| crystal | symmetry | system | experiment | method | remark | result |
|---|---|---|---|---|---|---|
| ordered KTa$_{0.5}$Nb$_{0.5}$Se$_{3}$ | P4/mmm | - | - | SevenNet-l3i5 (machine-learned potential) | - | C$_{44}$ 10.30 GPa; Poisson's ratio (Hill) 0.365; longitudinal acoustic velocity (polycrystalline average) 4.086 km s⁻¹; aggregate shear-wave velocity V$_{S}$ 1.883 km s⁻¹; θ$_{D}$ from elastic constants 209.1 K |
| YInN2 | Cm | +1.2% biaxial strain in the (010) plane | - | LDA | - | theoretical smallest valence-to-conduction band gap at the same k-point 1.188 eV |
| NiBr$_{3}$ | R$\bar{3}$ | - | - | HSEsol | - | total magnetic moment per atom 0.25 μB/atom |
| cubic CaZrO3 | Pm-3m | - | - | PBE | doubtful | harmonic average of the effective mass of holes over crystal directions 1.307 m_e |
| Al2Ru | Fm-3m | - | - | LDA | - | cell volume per atom 16.0 Å3/atom |
| ordered Si$_{0.5}$Ge$_{0.5}$ | Pmma | P = 1.5 GPa | Si0.5Ge0.5 (diamond-type random alloy, Fd-3m): highest zone-centre phonon 490 cm⁻¹ (film, 300 K, Raman scattering) | PBEsol | without LO-TO splitting | highest phonon wavenumber at q = 0 (without LO–TO splitting) 490 cm-1 |
| LuF$_{3}$ | P$\bar{3}$m1 | P = 12 GPa | - | GW (G0W0 from PBE) | doubtful | theoretical smallest valence-to-conduction band gap at the same k-point 7.401 eV |
| CdI2-type HfS$_{2}$ | - | - | - | PBEsol0 | - | theoretical smallest valence-to-conduction band gap at the same k-point 3.377 eV |
| WSO6 | P4mm | - | - | PBE | doubtful | average electron effective mass 0.57 m_e |
| LiBeAs | P4/nmm | under uniaxial strain of -2% in the [100] direction | unstrained LiBeAs (P4/nmm): volume 14.57 Å³/atom (diffraction) | WC | - | cell volume per atom 14.0 Å3/atom |
| ScHfMo$_{2}$Ga$_{2}$ | Amm2 | under uniaxial strain of +1.5% in the [010] direction | - | PET-OMAD-S (machine-learned potential) | - | cell volume per atom 17.2 Å3/atom |
| TaNbSe2S2I4 | - | sheet, +0.75% uniaxial strain in its plane, at right angles to a shortest lattice vector | - | PBE | - | electron affinity 3.61 eV |
| ordered Ni$_{2}$In$_{1.5}$Al$_{1.5}$ | P2/m | under uniaxial strain of -1.2% in the [100] direction | - | PW91 | - | electronic density of states near the Fermi level (within about 0.2 eV) 0.316 states/eV per atom |
| HfZr2TiO8 | P-42m | +1.5% biaxial strain in the (001) plane | - | PBE | doubtful | harmonic average of the effective mass of holes over crystal directions 1.691 m_e |
| Ca3YCrO6 | R-3c | - | - | r2SCAN | - | total magnetic moment per atom 0.00 μB/atom |
| YAlO$_{3}$ | R32 | - | YAlO3 (P63/mmc): volume 12.34 Å³/atom (diffraction) | PBE | - | cell volume per atom 11.6 Å3/atom |
| ordered Cd$_{0.5}$Zn$_{0.5}$Se | P3m1 | P = 6 GPa | Cd0.5Zn0.5Se (alloy, F-43m) at ambient pressure: band gap 2.1 eV (experimental value quoted from Adachi's 2009 compilation) | PBE+D3+SOC | - | theoretical smallest valence-to-conduction band gap at the same k-point 1.051 eV |
| RbLaTa2O7 | P4/mmm | - | - | PBEsol | - | cell volume per atom 15.2 Å3/atom |
| MoSi2-type Hf2Cu | I4/mmm | - | - | LAK | - | formation energy from the elements -0.13 eV/atom |
| BN | P$\bar{6}$m2 | - | BN (F-43m): volume 5.91 Å³/atom (diffraction) | GFN1-xTB (tight binding) | - | cell volume per atom 9.2 Å3/atom |
| Li2TaNbO6 | C2 | +2% biaxial strain in the (100) plane | - | PBEsol | - | cell volume per atom 12.4 Å3/atom |
| ordered Hf$_{0.75}$Zr$_{0.25}$S$_{1.25}$Se$_{0.75}$ | Pm | under uniaxial strain of +4.5% in the [100] direction | - | PBE+D3(BJ) | - | cell volume per atom 23.3 Å3/atom |
| Rh2O3(II)-type Ga$_{2}$O$_{3}$ | - | -2.4% equibiaxial strain in (001) | - | PBEsol | - | harmonic average of the effective mass of holes over crystal directions 1.506 m_e; energy relative to the unstrained structure 15.42 meV per atom; mean biaxial stress (tension positive) -10.89 GPa |
| AuCu$_{5}$Sn$_{6}$ | P$\bar{3}$m1 | under uniaxial strain of -0.75% in the [0001] direction | - | r2SCAN | - | cell length a 4.185 Å; c 15.23 Å; theoretical density 8.818 g/cc; average nearest-neighbor distance 2.608 Å; shortest bond length from Au to its first coordination sphere 2.667 Å; largest Au–ligand distance in the first coordination shell 2.823 Å |
| PbZnSeTe | R3m | - | - | PBE | - | theoretical smallest valence-to-conduction band gap at the same k-point 0.973 eV |
| AuSbS$_{2}$ | P3m1 | - | - | MS2 | doubtful: it includes the strain energy of another functional's geometry | formation energy from the elements 0.18 eV/atom |
| Sr$_{2}$HfSnO$_{6}$ | C2/m | P = 3 GPa | - | HSE06@PBE | - | theoretical band gap 5.77 eV |
| GeSi$_{13}$ | R3m | - | - | GFN1-xTB (tight binding) | - | minimum optical phonon frequency ω$_{min}$ at the Γ point (imaginary modes negative) 50.55 cm-1 |
| vacancy-ordered double perovskite Rb$_{2}$TiCl$_{6}$ | Fm$\bar{3}$m | - | volume 27.13 Å³/atom (diffraction) | RPBE | - | cell volume per atom 34.1 Å3/atom |
| argutite (GeO$_{2}$) | - | - | formation enthalpy -580.1 kJ/mol (298.15 K) | PBEsol | - | formation energy from the elements -1.64 eV/atom |
| KF | Fm-3m | at 10 GPa | - | PBE | - | average electron effective mass 0.52 m_e |
| Ga$_{2}$AlBN$_{4}$ | P3m1 | - | - | MACE-MPA-0 (machine-learned potential) | - | minimum optical phonon frequency ω$_{min}$ at the Γ point (imaginary modes negative) 99.56 cm-1 |